r2SCAN+D3(BJ) predicts that monoclinic Hf$_{2}$ZrS$_{3}$Se$_{3}$ in Cm, No. 8 has a cell volume per atom of 23.9 Å3/atom.
SevenNet-l3i5+D3(BJ) (machine-learned potential) gives rhombohedral CAl$_{4}$Cl$_{6}$O in R3m, No. 160 a cell volume per atom of 26.4 Å3/atom.
DFT-r2SCAN predicts that Cu3AsSe4 in I-42m (+1% biaxial strain in the (110) plane) has a cell volume per atom of 21.7 Å3/atom.
DFT-PBEsol predicts that rhombohedral RbPrS$_{2}$ in R-3m, No. 166 has a cell volume per atom of 28.2 Å3/atom. In experiments on it, the volume is 29.44 Å³/atom (293 K, diffraction).